Computed values

Task: estimate the MACE-MPA-0 (machine-learned potential) result for LaLuCu2O2Te2 (P4mm, no. 99).
Answer: average volume per atom 19.6 Å³/atom

Q: What does SevenNet-0 (machine-learned potential) give for 2H-SiC?
A: The average volume per atom is 10.5 Å³/atom.
In the lab, SiC (P63mc) shows a volume of 10.34 Å³/atom (diffraction).